First-principles data

formula  space group  system  experimental value  functional  remark  result
rock salt AlN with Ca on 25% of the cation sites and Zr on 25% of the cation sites  -  stress-free, one quasi-random Al24Ca12Zr12N48 cell  -  DFT-PBEsol  not checked against measurements  a-axis lattice parameter 4.454 Å
wurtzite Al0.83Sc0.17N with 12.5% Y on the cation sublattice  -  stress-free, one quasi-random Al34Sc8Y6N48 cell  -  r2SCAN+rVV10  not checked against measurements  a-axis lattice parameter 3.279 Å; cell parameter c 5.045 Å
planar-constrained hexagonal h-ZnO with 50% of the cations replaced by Mg  -  stress-free, one quasi-random Zn24Mg24O48 cell  -  DFT-PBEsol  not checked against measurements  a-axis lattice parameter 3.461 Å; cell parameter c 4.308 Å
(Zn, Hf)-codoped AlN in the rocksalt structure (25% and 25% of cation sites, respectively)  -  stress-free, one quasi-random Al24Zn12Hf12N48 cell  -  DFT (r2SCAN)  not checked against measurements  a-axis lattice parameter 4.283 Å
B2 TiBe  -  -  a = 2.94 Å (B2, CsCl type, metastable phase, approximate stoichiometry)  RPBE  -  a-axis length 2.957 Å
perovskite SrTiO3 with 1 Mg for Ti and 2 Ta for Ti in 8 formula units  -  lowest arrangement found, stress-free, space group P4, pseudocubic axes a ≤ b ≤ c  -  DFT (LDA)  not checked against measurements  cell length a 3.869 Å; lattice constant b 3.869 Å; unit-cell edge length c 3.930 Å; V/f.u. 58.83 Å^3; average M–X–M angle between connected octahedra 169.4 deg
rock salt AlN with Ca on 16.7% of the cation sites and Zr on 16.7% of the cation sites  -  stress-free, one quasi-random Al32Ca8Zr8N48 cell  -  DFT-PBEsol  not checked against measurements  a-axis lattice parameter 4.323 Å
wurtzite Al0.75Sc0.25N with La on 16.7% of the cation sites  -  (0001) film at -1% biaxial strain, one quasi-random Al28Sc12La8N48 cell  -  DFT (LDA)  not checked against measurements  a-axis lattice parameter 3.307 Å; cell parameter c 5.195 Å
Nb4N5  I4/m  -  a = 6.853, c = 4.27 Å (powder)  DFT (r2SCAN)  -  a-axis length 6.881 Å; cell parameter along the c axis 4.279 Å
wurtzite Al0.75Sc0.25N with 8.33% Zn and 8.33% Ti on the cation sublattice  -  stress-free, one quasi-random Al28Sc12Ti4Zn4N48 cell  -  DFT (r2SCAN)  not checked against measurements  a-axis lattice parameter 3.259 Å; cell parameter c 5.020 Å
Dy-substituted rutile TiO2 (8-f.u. supercell, 2 Dy_Ti, 1 oxygen vacancy)  -  lowest arrangement found, stress-free, space group Imm2, the ideal rutile cell's axes a ≤ b  -  DFT (LDA)  not checked against measurements  cell length a 4.703 Å; lattice constant b 4.703 Å; unit-cell edge length c 3.107 Å; V/f.u. 34.18 Å^3; largest deviation of α, β or γ from 90° 5.9 deg
W2NiB2  Immm  axes a < b < c  -  DFT (r2SCAN)  -  a-axis length 3.190 Å; lattice constant b 4.543 Å; cell parameter along the c axis 7.061 Å